Calculations on NaO (P-62m) with GGA-PBEsol yield a V/N of 12 Å^3/atom. In the lab, NaO (P-62m) shows a volume of 12.48 Å³/atom (diffraction). With PET-OMat-S (machine-learned potential), we obtain for rhombohedral Ga3Al2As4P (No. 160) a V/N of 23 Å^3/atom. With PET-MAD-S 1.6 (machine-learned potential), we obtain for tetragonal ordered Zr0.5Hf0.5Se2 (No. 115) a V/N of 24 Å^3/atom. Calculations on Sn3SiO8 (Cmmm) (+2% biaxial strain in the (100) plane) with GGA-PBE yield a V/N of 12 Å^3/atom. With PET-OMAD-S (machine-learned potential), we obtain for trigonal Cd5HgS5Se (No. 156) a V/N of 25 Å^3/atom. With GGA-PBE, we obtain for rhombohedral ZnHgSeTe (No. 160) ((10-10) in-plane biaxial strain of -3%) a V/N of 29 Å^3/atom. With PET-OMat-S (machine-learned potential), we obtain for Co4N (Pm-3m) a V/N of 10 Å^3/atom. Calculations on trigonal Zr4Al2CO (No. 164) with MACE-MPA-0 (machine-learned potential) yield a V/N of 17 Å^3/atom. With Stillinger-Weber (force field), we obtain for trigonal Cd2HgZnS4 (No. 156) (ordered P3m1 structure with 30% unlike-atom pairs) a V/N of 24 Å^3/atom. Calculations on hexagonal BaGeSi3O9 (No. 188) with GGA-PBE yield a V/N of 13 Å^3/atom. With PET-OMat-S (machine-learned potential), we obtain for Fe4SbAs (P4mm) (-3.6% biaxial strain in the (110) plane) a V/N of 14 Å^3/atom. Calculations on cubic Ga4C (No. 221) with GGA-PBE yield a V/N of 17 Å^3/atom. Calculations on rhombohedral CdPtAs2 (No. 160) with PET-MAD-S 1.6 (machine-learned potential) yield a V/N of 24 Å^3/atom. With PBE+D3, we obtain for anatase-type tin dioxide (+3% axial strain in the [001] direction) a V/N of 14 Å^3/atom. Experiment gives unstrained SnO2 (P42/mnm) a volume of 11.91 Å³/atom (diffraction). With MACE-MPA-0 (machine-learned potential), we obtain for rhombohedral Ni2AuAlSb2 (No. 160) a V/N of 18 Å^3/atom. Calculations on monoclinic In2Ga4P5As (No. 8) (-3.6% axial strain in the [100] direction) with GGA-PBEsol yield a V/N of 22 Å^3/atom.